DFT results

Compound  Symmetry  Case  Method  net magnetic moment μ [μB/atom]  expt.
RhCo4Ni  Cm  (001) biaxial strain, ε = +1%  DFT (PBE)  1.36  -
Co2Pd  P-3m1  (0001) biaxial strain, ε = +0.75%  DFT (PBE)  1.26  -
EuTe  Fm-3m  -  SCAN  3.50  -
Na4CuPdF8  P-1  (100) biaxial strain, ε = +0.8%  vdW-DF-cx  0.07  -
BiRuO3  Pm-3m  -  DFT (PBEsol)  0.18  -
TaCrC2  R-3m  on the lattice of TaWC2  DFT-LDA  0.39  -
Mn2Sb  P4/nmm  antiferromagnetic order between adjacent (100) planes  DFT (PBEsol)  0.00  Mn2Sb (P4/nmm): saturation moment per atom 0.627 μB (0 K, absolute saturation)
HfZr2VO8  C222  -  DFT (PBEsol)  0.08  -
IrMn  P4/mmm  (001) biaxial strain, ε = -2.4%  DFT (PBEsol)  0.00  -
Cs2MnI6O18  R-3  -  r2SCAN meta-GGA  0.11  -
double perovskite Ba2ZnReO6  -  -  DFT (PBEsol)  0.10  saturation moment per atom 0.024 μB (powder, 2 K, SQUID magnetometry)
Fe2Co2Pd3Ni  P2/m  (001) biaxial strain, ε = +1.6%  DFT (PBE)  1.42  -
PdCo5  P-6m2  (11-20) biaxial strain, ε = -2.4%  DFT-LDA  1.39  -
NiAs-type CrSb  -  (10-10) biaxial strain, ε = +3.6%  DFT (PBEsol)  1.38  -
Ru2Co2Ni  R3m  fixed Fe2Co2Ni cell  LDA (VWN)  0.57  -
1T-Li2MnO2  -  -  DFT (PBE)  1.00  -